Calculated properties

[HSE06] indium monotelluride [No. 12]: theoretical E_g = 1.0 eV; vs lab value: InTe (tetragonal TlSe-type, I4/mcm): band gap 0.4 eV (77 K, scanning tunnelling spectroscopy)
[HSE06+D3] Ta3O7F [No. 35]: theoretical E_g = 3.9 eV
[HSE06] RbNaCuI3 [No. 63]: theoretical E_g = 3.8 eV
[r²SCAN] Rb2Po2O5 [No. 46]: theoretical E_g = 2.9 eV
[PBEsol] Li2Ge [No. 164]: theoretical E_g = 0.0 eV
[DD-r2SCANH with spin-orbit coupling] Sb2(AsO4)(PO4) [No. 11]: theoretical E_g = 6.1 eV
[HSE06] scandium tellurate [No. 162]: theoretical E_g = 3.8 eV
[HSE06] lithium metaborate [No. 122]: theoretical E_g = 9.2 eV; vs lab value: LiBO2 (P21/c): optical gap 7.56 eV (vacuum-UV transmission cutoff)
[r²SCAN] LuHSe [No. 187]: theoretical E_g = 2.2 eV
[r²SCAN] InHS2 [No. 31]: theoretical E_g = 2.0 eV
[HSE06] ordered Na0.5Li0.5S [No. 194]: theoretical E_g = 2.0 eV
[HSE06] Cs2Al[B(OH)4](OH)4 [P4/n]: theoretical E_g = 6.4 eV
[HSE06] tellurium monoiodide [No. 12]: theoretical E_g = 0.9 eV; vs lab value: band gap 0.78 eV (β, single crystal, thermal gap from conductivity, electrical conductivity vs temperature)
[HSE06] BaCrO3 [P4/mmm]: theoretical E_g = 1.8 eV
[HSE06] MgSbSe2I [No. 12]: theoretical E_g = 2.0 eV
[DD-r2SCANH with spin-orbit coupling] KAlMo2O8 [P-3m1]: theoretical E_g = 7.2 eV
[DD-RSH-CAM with spin-orbit coupling] SrH2 [Fm-3m]: theoretical E_g = 3.0 eV
[DD-RSH-CAM with spin-orbit coupling] In2GaAlP4 [No. 82]: theoretical E_g = 2.4 eV; vs lab value: Al0.25Ga0.25In0.5P (alloy, F-43m): band gap 2.25 eV (disordered alloy, at direct-indirect crossover composition)
[r²SCAN] W2Tc2Al11 [No. 2]: theoretical E_g = 0.0 eV
[HSE06] MoAsTeSe [No. 164]: theoretical E_g = 0.7 eV
[HSE06] tetragonal perovskite rubidium calcium fluoride: theoretical E_g = 8.8 eV; vs lab value: RbCaF3 (perovskite, Pm-3m): band gap 10.8 eV (impurity luminescence excitation spectrum)
[G0W0 with spin-orbit coupling] WSiSe4 [No. 29]: theoretical E_g = 1.8 eV
[HSE06+D3] ZIS [No. 186]: theoretical E_g = 1.2 eV; vs lab value: band gap 2.4 eV (hexagonal, powder, UV-vis diffuse reflectance)
[HSE06] Zn4AlPS4 [No. 82]: theoretical E_g = 3.2 eV
[r2SCAN+rVV10] Na2ZnSiSe4 [I-4]: theoretical E_g = 2.8 eV
[r²SCAN] Li2IrTl [F-43m]: theoretical E_g = 0.0 eV
[HSE06] RbCdAs [No. 129]: theoretical E_g = 0.8 eV
[r2SCAN+rVV10] sodium dithiophosphate [No. 42]: theoretical E_g = 3.9 eV
[HSE06] LiAlSiSe4 [No. 23]: theoretical E_g = 3.4 eV
[HSE06] Bi2CdSe3Br2 [No. 12]: theoretical E_g = 1.6 eV
[r2SCAN+rVV10] hexagonal LaBr3 [P63/m]: theoretical E_g = 3.6 eV; vs lab value: band gap 5.9 eV
[HSE06] TbNbRu2 [Fm-3m] (remark: 4f levels left out): theoretical E_g = 0.0 eV